Q: What does DFT-PBEsol give for W_Nb in NbGaF₆ [P312] (substitution level 1/6)?
A: The unit-cell edge length a is 5.609 angstrom, the lattice constant c is 5.453 angstrom, the doped-site bond distance d_avg, averaged over the 6 nearest neighbours is 1.900 angstrom and the change in average atomic volume is -0.255 %.

Q: What does DFT-PBEsol give for Hf_Sb in AuSbS₂ [P1̄] (substitution level 1/8)?
A: The unit-cell edge length a is 4.100 angstrom, the cell length b is 9.015 angstrom, the lattice constant c is 11.16 angstrom, the doped-site bond distance d_avg, averaged over the 3 nearest neighbours is 2.511 angstrom and the change in average atomic volume is -5.656 %.

Task: estimate the DFT-r2SCAN result for TiIr₂In [I4/mmm].
Answer: unit-cell edge length a 4.196 angstrom and lattice constant c 7.128 angstrom

Task: estimate the DFT-PBEsol result for 211 MAX phase Ta₂AlC.
Answer: unit-cell edge length a 3.067 angstrom and lattice constant c 13.85 angstrom
Experimentally, it has a = 3.08 Å (powder, X-ray diffraction).